Q: What does MACE-MPA-0+D3(BJ) (machine-learned potential) give for KLiBi2O6 (space group R32)?
A: The formation energy is -1.33 eV atom⁻¹.

Task: estimate the r2SCAN meta-GGA result for neutral antisite Mn on the As sublattice (Mn_As) in LiMnAs (space group P4/nmm) (24-atom cell).
Answer: electronic density of states near the Fermi level (within about 0.4 eV) 0.259 states/eV per atom, spin polarisation in the vicinity of the Fermi level 14.89 %, cell spin magnetic moment 2.121 Bohr magnetons and largest atomic spin magnetic moment 3.921 Bohr magnetons

Task: estimate the GGA-PBEsol result for the CdSnPAs(11-20) surface (space group R3m) (8.5 Å film).
Answer: electron affinity 4.54 eV

Task: estimate the GGA-PBE result for a Sn-for-Al substitution (Sn_Al) (site 1 of 2) in beta-AlF3 (1 in 6).
Answer: ΔE_sub 6.29 eV

Q: What does SevenNet-0 (machine-learned potential) give for the LaAu2Si2(100) surface (space group I4/mmm) (4.4 Å film)?
A: The E_surf is 0.72 J/m^2.

Q: What does GGA-PBE give for a Zn-for-Ga substitution (Zn_Ga) in ordered Ga0.5Al0.5Sb (space group R3m) (25% Zn)?
A: The cell parameter a is 4.374 Å, the lattice constant c is 21.68 Å, the average distance from the impurity site to the 4 nearest atoms is 2.651 Å and the relative variation of the volume per atom is -0.688 %.

Task: estimate the PBE+D3(BJ) result for a neutral vacant O site (Va_O) in a sheet of SnO (36-atom cell, O-rich) (remark: doubtful: it includes the strain energy of another functional's geometry).
Answer: defect formation enthalpy ΔH_f 3.66 eV

Task: estimate the AM05 result for Zr2CN (space group P4/mmm).
Answer: V/N 12.3 Å³ per atom

Q: What does EAM (force field) give for Pt?
A: The longitudinal wave velocity of the polycrystalline aggregate is 3.776 km/s, the v_t (polycrystal) is 1.444 km/s and the elastic-constant Debye temperature T_D is 194.7 K.
In the lab, it shows a longitudinal speed of sound of 4.08 km/s (polycrystal), a transverse speed of sound of 1730 m/s (293 K) and a Debye temperature of 240 K (fcc).

Task: estimate the GGA-PBE result for the AgBiOTe(100) surface (space group P4/nmm) (4.1 Å film).
Answer: electron affinity 3.79 eV

Task: estimate the GGA-PBEsol result for a N-for-O substitution (N_O) (site 6 of 8) in SiO2 (space group P1) (1 in 16).
Answer: cell parameter a 4.921 Å, b-axis length 7.095 Å, lattice constant c 7.100 Å, average distance from the impurity site to the 2 nearest atoms 1.724 Å and relative variation of the volume per atom 0.317 %

Task: estimate the r2SCAN meta-GGA result for a neutral vacant Bi site (Va_Bi) in alpha-BiFeO3 (30-atom cell).
Answer: cell spin magnetic moment 1 Bohr magnetons and largest atomic spin magnetic moment 3.956 Bohr magnetons

Q: What does DFT-LDA give for a Co-for-Si substitution (Co_Si) (site 1 of 8) in Ge2Si4C (space group Cm) (1 in 16)?
A: The ΔE_sub is 0.60 eV.

Task: estimate the SevenNet-l3i5 (machine-learned potential) result for ZrTiN2O (space group Cc).
Answer: V/N 11.9 Å³ per atom

Task: estimate the GGA-PBEsol result for B substituting for N (site 2 of 2) in beta-Nb2N (space group P-31m) (11.1% B).
Answer: electronic density of states near the Fermi level (within about 0.4 eV) 0.384 states/eV per atom

Q: What does GGA-PBE give for the LuYO3(11-20) surface (space group P3m1) (3.6 Å film)?
A: The electron affinity is 1.98 eV.

Q: What does GGA-PBEsol give for NbWTi2O8 (space group Immm)?
A: The lowest zone-center optical phonon frequency (negative if imaginary) is -98.64 cm⁻¹.

Q: What does GGA-PBE give for the GaAlPSb(11-20) surface (space group P3m1) (6.1 Å film) (remark: doubtful: it includes the strain energy of another functional's geometry)?
A: The E_surf is 0.48 J/m^2.

Task: estimate the PET-OMAD-S (machine-learned potential) result for an I-for-Te substitution (I_Te) in HfSiTe (space group P4/nmm) (1 in 8) (remark: doubtful: it includes the strain energy of another functional's geometry).
Answer: ΔE_sub 0.01 eV

Task: estimate the GGA-PBE result for the AgCrSe2(11-20) surface (space group R3m) (5.6 Å film).
Answer: calculated E_gap 0.00 eV
In the lab, bulk AgCrSe2 (ordered layered phase, R3m) shows a band gap of 0.5 eV (single crystal, optical conductivity from reflectivity).

Task: estimate the PET-OMat-S (machine-learned potential) result for a neutral In vacancy in Ba4In2S5Te2 (space group P4/mbm) (26-atom cell, from the pure elements).
Answer: defect formation enthalpy ΔH_f 4.24 eV

Task: estimate the PBE0@PBE result for a neutral O vacancy (site 3 of 3) in theta-Al2O3 (space group C2/m) (30-atom cell).
Answer: calculated widest DOS gap near the Fermi level E_F 5.328 eV and calculated E_LUMO − E_HOMO 5.328 eV
As measured, undoped Al2O3 (θ, C2/m) has a band gap of 7.4 eV.

Q: What does DFT-LDA give for P substituting for C in Si2CGe (space group P-4m2) (1 in 8)?
A: The electronic density of states near the Fermi level (within about 0.4 eV) is 0.128 states/eV per atom.

Task: estimate the GGA-PBE result for AgCuAs2S2 (space group Pmn21).
Answer: V/N 22.0 Å³ per atom

Task: estimate the GGA-PBEsol result for the Cs2Rb(010) surface (space group Fmmm) (15.1 Å film).
Answer: average nearest-neighbor distance 5.035 Å, geometric slab thickness excluding atomic radii 11.76 Å and shortest interatomic distance d_min 5.012 Å

Q: What does GGA-PBEsol give for the (0001) surface of AlGaO3 (space group R-3) (17.7 Å film)?
A: The calculated E_gap is 3.78 eV.
Experiment gives AlGaO3 (alloy, R-3c) a band gap of 6.45 eV (film, XPS energy-loss onset).

Q: What does GGA-PBE give for the SrAuBi(11-20) surface (space group P63/mmc) (4.9 Å film)?
A: The average nearest-neighbor distance is 2.908 Å, the geometric slab thickness excluding atomic radii is 3.097 Å and the shortest interatomic distance d_min is 2.815 Å.

Task: estimate the PBE+D3(BJ) result for an atomically thin sheet of TaWS3Se (space group C2/m) (2 layers).
Answer: electronic density of states near the Fermi level (within about 0.2 eV) 0.487 states/eV per atom

Task: estimate the PET-OMat-S+D3(BJ) (machine-learned potential) result for a neutral vacant Br site (Va_Br) in GaSBr (space group Pmmn) (24-atom cell, from the pure elements).
Answer: defect formation enthalpy ΔH_f 1.88 eV

Q: What does SCAN give for the ordered Ga0.5Al0.5P(11-20) surface (space group P3m1) (5.7 Å film)?
A: The valence band maximum below the vacuum level is 5.98 eV.

Task: estimate the SevenNet-l3i5 (machine-learned potential) result for a neutral O vacancy (4-fold site) in LaYO3 (space group P3m1) (30-atom cell, from the pure elements).
Answer: defect formation enthalpy ΔH_f 6.52 eV

Q: What does SevenNet-l3i5 (machine-learned potential) give for a neutral vacant Si site (Va_Si) (site 2 of 3) in ordered Si2.5Ge1.5C (space group C2) (30-atom cell, from the pure elements)?
A: The defect formation enthalpy ΔH_f is 0.99 eV.